Simulation summary

compound & space group & system & lab value & theory & volume [Å³/atom] \\
\hline
Mg$_{5}$ZnO$_{6}$ & C2/m & -2.4% uniaxial strain along [100] & - & PBEsol & 9.3 \\
willemite-II Si$_{3}$N$_{4}$ & - & -1.2% biaxial strain in the (111) plane & unstrained Si3N4 (P63/m): volume 10.39 Å³/atom (150 K, diffraction) & PET-OMAD-S (machine-learned potential) & 9.4 \\